Calculated properties

## Cs1 Se3 V1 (C222₁), neutral selenium vacancy (Vac_Se) (next to 2 V), 40-atom supercell
TPSSh results
remark: doubtful
calculated largest energy gap near the Fermi level: 0.271 eV
calculated energy of the lowest unoccupied state relative to the highest occupied state: 0.271 eV

## Rb2LiCrI6 (P-3m1), (10-10) surface, 13.6 Å film
HISS results
conduction band minimum below the vacuum level: 3.9 eV

## Fe1 Pd7 (I4/mmm), neutral iron-on-palladium antisite (Fe_Pd) (next to 4 Fe and 8 Pd), Fe-rich case, periodic cell with 32 atoms
GGA-PBEsol results
formation energy: -0.2 eV

## Sc6Zr2Ag, (10-10) film, about 15 Å thick (on the ordered crystal's own axes), with Lu for the outermost Sc
HSEsol results
work function: 3.6 eV

## Au5 Pd3 Rh1 (Imm2)
AM05 results
remark: doubtful: it includes the strain energy of another functional's geometry
mixing energy relative to RhPd₈ and RhAu₈ in the I4/mmm structure: -32.60 meV per atom

## Cu1 F6 Mg1 Na1 (P312), neutral fluorine vacancy (V_F), 27-atom supercell
HSE results
remark: doubtful
calculated largest energy gap near the Fermi level: 2.793 eV

## Fe3 Sn1 (Fm3̄m), zinc atom occupying an iron lattice site (Zn_Fe) (next to 4 Fe and 4 Sn), Zn doping level: 16.7%
r²SCAN results
electronic DOS in a window of about ±0.4 eV centered on the Fermi energy: 0.558 states/eV per atom
spin polarization P close to the Fermi level: -48.10 %
net spin magnetization integrated over the cell: 13.14 μB
largest on-site spin moment: 2.763 μB

## Br5 Cs1 Rb4 (Immm), (001) face, film thickness 12.2 Å
r²SCAN results
conduction band minimum below the vacuum level: 1.2 eV

## Fe4 Rh5 Zn1 (P4/mmm), (110) face, film thickness 4.2 Å
HSEsol results
calculated band gap: 0.0 eV

## B6 Mo1 V2 (P6/mmm), titanium atom occupying a vanadium lattice site (Ti_V), 1 out of 6
GGA-PBEsol results
electronic DOS in a window of about ±0.4 eV centered on the Fermi energy: 0.404 states/eV per atom

## Hf1 S4 Se4 Zr3 (P3m1), neutral selenium vacancy (V_Se) (next to 1 Hf and 2 Zr), 36-atom supercell
N12 results
calculated largest energy gap near the Fermi level: 0.961 eV
calculated energy of the lowest unoccupied state relative to the highest occupied state: 0.000 eV

## Mo4 Nb4 W3 (C2/m), (110) face, film thickness 8.9 Å
HISS results
work function: 4.3 eV

## Se3 Te1 Zn4 (Amm2), neutral zinc vacancy (V_Zn) (next to 2 Se and 2 Te), 32-atom simulation cell, with respect to the elemental phases
HSE results
remark: doubtful: it includes the strain energy of another functional's geometry
formation energy: 3.4 eV

## Co1 Si1 (P2₁/c), manganese atom occupying a cobalt lattice site (Mn_Co), 1 out of 16
r2SCAN+rVV10 results
remark: doubtful: it includes the strain energy of another functional's geometry
substitution energy: 0.7 eV

## Ag1 Ga1 Sr2 (Amm2), (010) face, film thickness 6.8 Å
HISS results
electronic DOS in a window of about ±0.2 eV centered on the Fermi energy: 0.621 states/eV per atom

## Cu3 F4 H2 O2 (P2₁/c), neutral copper vacancy (V_Cu) (site 2 of 2), 44-atom simulation cell, with respect to the elemental phases
GGA-PBEsol results
remark: not the ground state
formation energy: 2.2 eV

## La5 N1 S4 (R3̄m)
BLYP results
remark: doubtful: it includes the strain energy of another functional's geometry
E_f: -2.0 eV/atom

## Ir1 Si1 Sr1 (P2₁3), (001) face, film thickness 6.4 Å
GGA-PBEsol results
work function: 3.5 eV

## Co8 Ge5 Si3 (R3), neutral cobalt-on-germanium antisite (Co_Ge) (site 3 of 3), 32-atom supercell
r2SCAN+rVV10 results
electronic DOS in a window of about ±0.4 eV centered on the Fermi energy: 0.433 states/eV per atom
spin polarization P close to the Fermi level: -26.36 %
net spin magnetization integrated over the cell: 6.56 μB
largest on-site spin moment: 1.982 μB

## Ir2 Nb1 (I4₁/amd)
r²SCAN results
electronic DOS in a window of about ±0.4 eV centered on the Fermi energy: 0.559 states/eV per atom

## Sr2TiTaO6 (Fm-3m), Rb substituting for Sr, 1 in 8
r2SCAN+SOC results
remark: doubtful
substitution energy: 1.6 eV

## Pt2 S2 Se4 Zr1 (Cm)
TASK results
remark: doubtful
electron effective mass: 0.87 mₑ

## Ba2ZnAl7 (P-4m2), K substituting for Ba, 1 in 8
GGA-PBEsol results
remark: doubtful
substitution energy: 1.8 eV

## Ba3 Ca1 Mg1 (Cmcm)
GGA-PBEsol results
Debye temperature (elastic): 122.9 K

## Ag1 Ba1 Lu1 S3 (Cmcm)
GGA-PBEsol results
volume: 23 Å3/atom

## Al1 Ga1 In6 N8 (Pm), neutral nitrogen interstitial (Nᵢ), 32-atom simulation cell, with respect to the elemental phases
HSE results
remark: doubtful: it includes the strain energy of another functional's geometry
formation energy: 2.6 eV

## Mg1 O2 Zn1 (Pmc2₁)
MS-PBEl results
calculated largest energy gap near the Fermi level: 1.859 eV
calculated energy of the lowest unoccupied state relative to the highest occupied state: 1.859 eV
lab value: Mg1 O2 Zn1 (alloy, P63mc): band gap = 4.5 eV (film)

## B1 C1 Pd1 Y1 (P4/nmm), (100) face, film thickness 9.3 Å
r²SCAN results
surface formation energy: 1.9 J m⁻²

## trigonal Li₂ZrF₆
r2SCAN+SOC results
calculated band gap: 7.6 eV

## As4 Au4 Bi3 Pd4 Sb1 Sr4 (I4mm)
HSE results
calculated band gap: 0.0 eV

## HfTi4C2N3 (C2/m), neutral N-on-C antisite, 30-atom cell, from the pure elements
HSE results
remark: doubtful: it includes the strain energy of another functional's geometry
formation energy: -1.3 eV

## Ag1 O4 V1 Zn1 (I4̄), (100) face, film thickness 7.6 Å
PBEsol+U results
VBM depth below vacuum: 6.7 eV